formula  space group  system  theory  result  expt.
Mo (molybdenum)  Im3̄m, no. 229  biaxial ε_∥ = +0.8%, (111) plane  r2SCAN meta-GGA  density of states within about 0.2 eV of the Fermi level 0.570 states/eV per atom; mean Fermi velocity 8.320 10⁵ m/s; Drude plasma energy (mean over directions) 8.581 eV; Drude plasma energy (in the basal plane) 8.586 eV; Drude plasma energy (along c) 8.569 eV; resistivity times mean free path, ρλ (mean over directions) 6.289 10⁻¹⁶ Ω m²  Mo (Im-3m): product of resistivity and mean free path = 7.7 10⁻¹⁶ Ω m² (film, 295 K, by Fuchs' model, Fuchs-Sondheimer fit of resistivity against thickness); unstrained Mo (Im-3m): plasma energy = 7.5 eV, plasma energy = 5.78 eV (from infrared Drude fit, optical)
FeMn₃B₂  Fmm2, no. 42  biaxial ε_∥ = +2%, (001) plane  HSE06 hybrid DFT  density of states within about 0.2 eV of the Fermi level 0.467 states/eV per atom; energy relative to the unstrained cell 13.23 meV/atom; mean in-plane stress, positive in tension 12.51 GPa  -
Hf2Ti2Ru  R-3m  -  HISS  density of states within about 0.2 eV of the Fermi level 0.318 states/eV per atom; shear modulus (Hill average) 102.6 GPa; Young's modulus (Hill average) 252.8 GPa; elastic constant C11 290.1 GPa; elastic constant C12 93.91 GPa; elastic constant C13 78.42 GPa  -
PtIrAl₂  Fm3̄m, no. 225  -  DFT-LDA  density of states within about 0.2 eV of the Fermi level 0.598 states/eV per atom; mean Fermi velocity 5.110 10⁵ m/s  -